Compound & Symmetry & System & Theory & Remark & Calculated minimum direct energy gap [eV] & experiment \\
\hline
monoclinic Pb$_{3}$CdTeSe$_{3}$ & Cm & - & HSEsol & doubtful: the gap is so narrow that the bands may be crossed or inverted & 0.723 & - \\
monoclinic HgAgAsS$_{3}$ & Cc & - & mBJ & - & 1.853 & band gap 1.9 eV (powder) \\
tetragonal TiSiO$_{4}$ & I$\bar{4}$ & biaxial ε$_{∥}$ = -0.5%, (110) plane & DFT-PBE & - & 4.212 & - \\
rutile (TiO$_{2}$) & - & - & GW (G₀W₀@PBE) & - & 3.114 & smallest direct gap 3.2 eV (rutile) \\
ilmenite-type LiNbO3 & R-3 & - & WC & - & 3.931 & LiNbO3 (R3c): smallest direct gap 4.12 eV (optical absorption) \\
tetragonal TiZrPb$_{2}$O$_{6}$ & P4/mmm & - & WC & - & 1.663 & - \\
6H-SiC & - & P63mc before relaxation & PW91 & - & 3.156 & SiC (3C, F-43m): smallest direct gap 6.0 eV (298 K) \\
PbCdO$_{2}$ & - & isolated sheet & rev-vdW-DF2 & - & 2.548 & - \\
Ge5Si & P3m1 & -1% biaxial strain in the (0001) plane & hybrid DFT (HSE06) & - & 1.084 & - \\
tetragonal ZrHfSi$_{2}$O$_{8}$ & I$\bar{4}$m2 & +2% [001] uniaxial strain & HSE06@PBE & - & 7.213 & - \\
tetragonal AlGa$_{2}$PAs$_{2}$ & I$\bar{4}$m2 & +3% biaxial (001) strain at constant perpendicular cell length & DFT-PBE & - & 0.572 & - \\
monoclinic ZrSi$_{2}$O$_{6}$ & C2 & - & GW (G₀W₀@PBE) & - & 7.804 & - \\
monoclinic VTa$_{3}$N$_{4}$O$_{4}$ & Cm & lattice parameters set to Ta$_{3}$NbN$_{4}$O$_{4}$ values & DFT-PBEsol & - & 1.448 & - \\
cubic ZrHfSrBaO$_{6}$ & F$\bar{4}$3m & - & HSE06@PBE & - & 5.222 & - \\
hexagonal GaScO$_{3}$ & P6$_{3}$/mmc & biaxial ε$_{∥}$ = +2.4%, (11$\bar{2}$0) plane & DFT (LDA) & - & 2.703 & - \\
hexagonal AlBN$_{2}$ & P$\bar{6}$m2 & - & GW (G₀W₀@PBE) & - & 4.226 & - \\